formula; symmetry; case; experiment; method; result
CoPd3Ni3; R3m; -; -; EAM (force field); mean atomic volume 12.9 Å^3/atom
AgH₂OCl; Pmma; biaxially strained by +2% in the (001) plane; -; r2SCAN+D4; mean atomic volume 13.7 Å^3/atom
Pd₉AgBi₂; P4/mmm; -; -; PBEsol; bulk modulus K 162 GPa
Nb₂Co₃Si Laves phase; -; -; -; SOGGA; DOS near EF (about ±0.4 eV) 1.108 states/eV per atom
Sr₆Pt₂Au; P3̄1m; biaxially strained by -1.2% in the (0001) plane; -; r2SCAN; mean atomic volume 38.5 Å^3/atom
B3AlNP3; Amm2; -; -; r2SCAN; "mass per unit volume 2.936 g/cc; average nearest-neighbor distance 1.824 angstrom; unit cell dimension a 3.194 angstrom; cell length b 6.417 angstrom; c lattice constant 9.180 angstrom; average nearest-neighbor distance at the 4-coordinate B site 1.931 angstrom"
CdSiCl6; R-3; -; -; HSE06; mean atomic volume 22.7 Å^3/atom
BiInF₆; P3̄; -; -; PBEsol; "directional harmonic mean hole mass ⟨1/mh*⟩⁻¹ 2.353 m₀; energy relative to the ordered R3̄ structure 5.569 meV atom⁻¹"
Li2O; Pnma; -1.5% biaxial strain in the (100) plane; unstrained Li2O (Fm-3m): volume = 8.23 Å³/atom (diffraction); HSE06; mean atomic volume 7.4 Å^3/atom
Pb₃Mg₃S₂Se₄; P3̄m1; -; -; PBEsol; CBM effective mass 0.37 m₀
Nb₂Hf₂S₇Te; Pm; -; -; rVV10; "DOS near EF (about ±0.4 eV) 0.629 states/eV per atom; Hill shear modulus 17.06 GPa; isotropic Young's modulus in the Voigt–Reuss–Hill (VRH) scheme 45.16 GPa; Poisson's ratio (Voigt–Reuss–Hill average) 0.324"
C₁₈H₈N₄O₂; C2/m; 1 GPa; C18H8N4O2 (C2/m): a = 10.591, b = 16.035, c = 3.802 Å (296 K, X-ray diffraction, on the paper's own axes); HSE06+D3; "unit cell dimension a 10.24 angstrom; cell length b 15.79 angstrom; c lattice constant 3.702 angstrom; mass per unit volume 1.738 g/cc; average nearest-neighbor distance 1.199 angstrom; shortest C nearest-neighbour distance 1.082 angstrom"